{"formula": "trigonal Te", "sg": "P3121", "case": "-0.75% biaxial strain in the (0001) plane", "xc": "PBE+D3(BJ)", "lattice parameter a [Å]": 4.283, "unit cell dimension c [Å]": 6.002, "crystal density [g cm⁻³]": 6.668, "average nearest-neighbor distance [Å]": 2.919, "shortest bond length from Te to its first coordination sphere [Å]": 2.919, "maximum first-shell bond length around tellurium [Å]": 2.919, "measured": "unstrained Te (P3221): a = 4.456, c = 5.928 Å (293 K, selected value from a critical compilation); unstrained Te (hexagonal (trigonal symmetry), P3121): density = 6.24 g/cm³ (298 K)"}
{"formula": "ordered InCl0.5I0.5", "sg": "Amm2, No. 38", "case": "-0.75% [010] uniaxial strain", "xc": "rev-vdW-DF2", "maximum first-shell bond length around iodine [Å]": 3.321, "average transverse strain [%]": 0.301}
{"formula": "CdI2-type magnesium iodide", "xc": "PBE+D3(BJ)", "remark": "without LO-TO splitting", "highest Γ-point phonon frequency [cm-1]": 267}
{"formula": "ordered In0.25Ga0.75Sb", "sg": "R3m, No. 160", "case": "external pressure of 2 GPa", "xc": "PBE", "remark": "without LO-TO splitting", "highest Γ-point phonon frequency [cm-1]": 217}
{"formula": "W4Mo3N7", "sg": "P-6m2, No. 187", "case": "P-6m2 chemical order, 7% hetero-pairs", "xc": "revTPSS", "D(E) averaged from about 0.4 eV below to about 0.4 eV above EF [states/eV per atom]": 0.545}
{"formula": "TaTi2VO8", "sg": "Cm, No. 8", "xc": "PBE0", "largest on-site spin moment [μ_B]": 1.817}
{"formula": "ordered Sn0.25Ge0.375Si0.375", "sg": "Cm, No. 8", "xc": "MACE-MPA-0 (machine-learned potential)", "lowest zone-centre optic mode frequency (negative when imaginary) [cm-1]": 59.32}
{"formula": "Cu3Au-type PdAu3", "xc": "PBEsol", "V/N [Å^3/atom]": 16.3}
{"formula": "ordered W0.5Mo0.5SSe", "sg": "Pm, No. 6", "case": "(001) plane strained biaxially by +3%", "xc": "PBE0@PBE", "calculated Eg^dir [eV]": 2.262, "measured": "W0.5Mo0.5SSe (alloy, P63/mmc): optical gap = 1.74 eV (nanostructure, UV-Vis absorbance)"}
{"formula": "YInN2", "sg": "Pm", "xc": "PET-OMat-S (machine-learned potential)", "formation enthalpy [eV atom⁻¹]": -0.77}
{"formula": "TlSe-type In0.5Ga0.5Se", "case": "(110) plane strained biaxially by +0.75%", "xc": "PBEsol", "V/N [Å^3/atom]": 24.8}
{"formula": "ordered In1.5Al1.5NAs2", "sg": "P3m1, No. 156", "case": "external pressure of 1.5 GPa", "xc": "PBEsol", "D(E) averaged from about 0.4 eV below to about 0.4 eV above EF [states/eV per atom]": 0.117}
{"formula": "HfZr2N3", "sg": "I4/mmm, No. 139", "xc": "PET-OMat-S (machine-learned potential)", "second-order elastic constant C44 [GPa]": 100.7, "Voigt-Reuss-Hill Poisson ratio ν_VRH": 0.270, "longitudinal wave velocity of the polycrystalline aggregate [km/s]": 6.669, "transverse sound velocity vt of the polycrystalline aggregate [km/s]": 3.742, "Debye temperature from elastic constants [K]": 541.8}
{"formula": "HfSSe", "sg": "C2/m, No. 12", "case": "+2.25% [010]/[001] shear strain", "xc": "r2SCAN+rVV10", "lowest zone-centre optic mode frequency (negative when imaginary) [cm-1]": 56.26}
{"formula": "ordered Mg0.4Zn0.6O", "sg": "Imm2, No. 44", "case": "(001) plane strained biaxially by -1%", "xc": "LDA", "harmonic mean of the directional hole effective masses [m_e]": 1.160}
{"formula": "CaTiPd4P4", "sg": "C2/m", "xc": "PBEsol", "D(E) averaged from about 0.2 eV below to about 0.2 eV above EF [states/eV per atom]": 0.467}
{"formula": "ScInN2", "sg": "R-3m", "xc": "PBE", "lattice parameter a [Å]": 3.283, "unit cell dimension c [Å]": 15.75, "crystal density [g cm⁻³]": 6.361, "average nearest-neighbor distance [Å]": 2.286}
{"formula": "ordered Sn0.5Ge0.5Se", "sg": "Pmn21, No. 31", "xc": "PBE0@PBE", "calculated band gap [eV]": 1.42}
{"formula": "BeSiCS", "case": "2D slab", "xc": "HSE06", "calculated Eg^dir [eV]": 2.655}
{"formula": "hafnium nitride", "sg": "P63/mmc, No. 194", "case": "+3.6% [0001] uniaxial strain, lateral dimensions fixed", "xc": "MACE-MPA-0 (machine-learned potential)", "elastic strain energy [meV/atom]": 23.00, "uniaxial tensile stress (negative in compression) [GPa]": 16.80}
{"formula": "ordered PbZr0.5Ti0.5O3", "sg": "R3m, No. 160", "case": "(0001) biaxial strain, ε∥ = +1%, ε⊥ = 0", "xc": "PBE", "calculated Eg^dir [eV]": 2.813}
{"formula": "Pb2HfSnO6", "sg": "I4mm, No. 107", "xc": "mBJ", "calculated Eg^dir [eV]": 3.821}
{"formula": "aluminum", "xc": "PBE", "D(E) averaged from about 0.2 eV below to about 0.2 eV above EF [states/eV per atom]": 0.396, "average band velocity magnitude at EF [10⁵ m/s]": 15.07}
{"formula": "Zr2WMoN4", "sg": "Cm", "case": "-0.5% biaxial strain in the (001) plane", "xc": "r²SCAN", "V/N [Å^3/atom]": 11.1}
{"formula": "quartz (silica)", "sg": "P3221, No. 154", "case": "(0001) plane strained biaxially by +0.5%", "xc": "HSE06", "calculated Eg^dir [eV]": 7.968, "measured": "unstrained SiO2 (P42/mnm): optical gap = 8.75 eV (single crystal, 290 K, optical absorption threshold)"}
{"formula": "LiMo3Se6", "sg": "P-3m1, No. 164", "xc": "GFN1-xTB (tight binding)", "remark": "doubtful: it relaxed to a cell whose proportions differ from the given one's by over 8%", "D(E) averaged from about 0.2 eV below to about 0.2 eV above EF [states/eV per atom]": 0.698, "GH [GPa]": 24.39, "E_Hill [GPa]": 63.31, "second-order elastic constant C11 [GPa]": 86.83, "second-order elastic constant C12 [GPa]": 23.87, "second-order elastic constant C13 [GPa]": 37.59}
{"formula": "Nb3Mo3PtAl", "sg": "Pmm2, No. 25", "xc": "PET-MAD-S 1.6 (machine-learned potential)", "lowest zone-centre optic mode frequency (negative when imaginary) [cm-1]": 106.2}
{"formula": "rhodium dioxide", "case": "2D slab, in-plane strain: +1%, biaxial", "xc": "PET-OMat-S (machine-learned potential)", "lowest zone-centre optic mode frequency (negative when imaginary) [cm-1]": 450.4}
{"formula": "boron phosphide", "case": "2D slab", "xc": "PBE", "electron affinity χ [eV]": 4.31}
{"formula": "MgSnSb2", "sg": "R3m, No. 160", "xc": "PBEsol", "remark": "doubtful", "D(E) averaged from about 0.2 eV below to about 0.2 eV above EF [states/eV per atom]": 0.163}
{"formula": "germanium carbide", "sg": "P63/mmc, No. 194", "xc": "rev-vdW-DF2", "V/N [Å^3/atom]": 16.2}
{"formula": "VMo4", "sg": "Fmmm, No. 69", "xc": "r2SCAN+rVV10", "D(E) averaged from about 0.2 eV below to about 0.2 eV above EF [states/eV per atom]": 0.513}